Calculated properties

## TiWO5 (Amm2), under biaxial strain of +3.6% in the (001) plane
PBE results
remark: doubtful: the average over energy may be far from the value at the Fermi level itself, and can even change the other way
density of states within about 0.2 eV of the Fermi level: 0.087 states/eV per atom

## cubic perovskite LaAlO3, +2% [110] uniaxial strain
PBEsol results
remark: doubtful
hole mass (harmonic mean over directions): 0.890 m_e

## Ag2CuSn (P2_1/m), under biaxial strain of +3% in the (001) plane, other dimensions fixed
PBEsol results
density of states within about 0.2 eV of the Fermi level: 0.266 states/eV per atom
energy relative to the unstrained cell: 19.31 meV/atom
mean in-plane stress, positive in tension: 5.665 GPa

## TaTiSi2 (Pmmm)
PET-OMat-S (machine-learned potential) results
shear modulus (Hill average): 69.03 GPa
Young's modulus (Hill average): 180.3 GPa
Poisson's ratio (Hill average): 0.306
longitudinal speed of sound in a polycrystal: 5.654 km/s
transverse speed of sound in a polycrystal: 2.988 km/s
elastic Debye temperature: 400.6 K

## NaCu3O2 (R-3m)
r²SCAN+D4 results
hole mass (harmonic mean over directions): 0.806 m_e

## B2 SmCd
PBEsol results
remark: without LO-TO splitting
highest zone-center phonon: 109 cm-1

## MnGeO3 (R3c)
PBEsol results
remark: not the ground state
volume: 10 Å³/atom
measured: MnGeO3 (Pbca): volume = 12.20 Å³/atom (diffraction)

## Pb3Ge7C2 (Cm)
optB86b-vdW results
density of states within about 0.4 eV of the Fermi level: 0.337 states/eV per atom

## cubic SrSnO3 (Pm-3m), +2% [111] uniaxial strain
PBE0@PBE results
theoretical band gap: 3.2 eV
measured: unstrained SrSnO3 (Pnma): band gap = 4.1 eV

## K2SnBr6 (P21/c), -1% biaxial strain in the (001) plane
HSE06@PBE results
theoretical smallest direct gap: 2.850 eV

## InGa2Sb3 (R3)
MACE-MPA-0 (machine-learned potential) results
lowest optical phonon at the zone centre (negative if imaginary): 44.14 cm⁻¹

## LaSc3N4 (Cmmm)
r2SCAN results
elastic Debye temperature: 659.9 K

## Ba2LaSbO6 (R-3)
vdW-DF-C09 results
theoretical band gap: 3.5 eV

## Au2Cu2InSn (I4mm)
r2SCAN results
formation energy: -0.1 eV/atom

## La2YScO6 (P3m1)
PBE results
remark: doubtful
electron effective mass: 1.68 m_e

## KScTi2O6 (P4/mmm), on the lattice of KScHf2O6
PBE results
theoretical smallest direct gap: 1.639 eV